{"compound": "CaMn2P2", "space_group": "P-3m1, #164", "system": "treated as non-magnetic", "method": "DFT (PBEsol)", "cell parameter a [Å]": 3.709, "c [Å]": 6.638, "theoretical density [g cm⁻³]": 4.450, "average distance from each atom to its closest neighbor [Å]": 2.323}
{"compound": "Cd4SSe2Te", "space_group": "P3m1", "system": "-1% biaxial strain in the (0001) plane", "method": "Stillinger-Weber (force field)", "strain energy Es [meV atom⁻¹]": 1.839, "average in-plane normal stress (+ tensile, − compressive) [GPa]": -1.050}
{"compound": "Co6MnO8", "space_group": "R-3m, #166", "method": "MACE-MPA-0 (machine-learned potential)", "remark": "doubtful; without LO-TO splitting", "top zone-centre optical mode [cm⁻¹]": 567}
{"compound": "Th2PO2I", "space_group": "P4mm", "method": "DFT (PBEsol)", "hole effective mass (harmonic mean over directions) [mₑ]": 0.340, "arithmetic mean of the Voigt and Reuss shear moduli [GPa]": 42.88, "isotropic Young's modulus in the Voigt–Reuss–Hill (VRH) scheme [GPa]": 99.81, "elastic stiffness c11 [GPa]": 169.3, "elastic stiffness c12 [GPa]": 11.87}
{"compound": "LiO", "space_group": "P-62m, #189", "method": "HSE06@PBE", "theoretical VBM–CBM gap [eV]": 4.33, "expt.": "LiO (P63/mmc): optical gap = 3.0 eV (powder, 295 K, UV/Vis diffuse reflectance)"}
{"compound": "Ba2O6PbTi", "space_group": "P4/mmm, #123", "method": "SevenNet-0 (machine-learned potential)", "formation energy [eV atom⁻¹]": -2.40}
{"compound": "LaScTa2O8", "space_group": "Cm", "method": "DFT (r2SCAN)", "remark": "doubtful", "effective mass of electrons [mₑ]": 1.59}
{"compound": "AlGa3N4", "space_group": "P3m1, #156", "system": "+3% biaxial strain in (0001), no Poisson relaxation", "method": "PBE+D3(BJ)", "theoretical VBM–CBM gap [eV]": 1.98, "expt.": "AlGa3N4 (alloy, P63mc): band gap = 3.95 eV (film, 106 nm, 300 K, spectroscopic ellipsometry)"}
{"compound": "scheelite GeO4Zr", "system": "-1.2% biaxial strain parallel to (110)", "method": "rigid-ion Morse (force field)", "strain energy Es [meV atom⁻¹]": 3.798, "average in-plane normal stress (+ tensile, − compressive) [GPa]": -4.842}
{"compound": "C2SiTa", "space_group": "P3m1, #156", "system": "+1.5% biaxial strain parallel to (0001)", "method": "DFT (PBE)", "cell parameter a [Å]": 3.269, "c [Å]": 5.506, "theoretical density [g cm⁻³]": 7.596, "average distance from each atom to its closest neighbor [Å]": 1.980, "smallest first-neighbour distance of tantalum [Å]": 2.069, "largest Ta–ligand distance in the first coordination shell [Å]": 2.175}
{"compound": "NZr2", "space_group": "P4_2/mnm, #136", "method": "PET-OMat-S (machine-learned potential)", "formation energy [eV atom⁻¹]": -1.31}
{"compound": "Co4LaP4Y", "space_group": "C2/m, #12", "system": "ferromagnetic order", "method": "r2SCAN+rVV10", "net magnetic moment μ [μB/atom]": 0.34}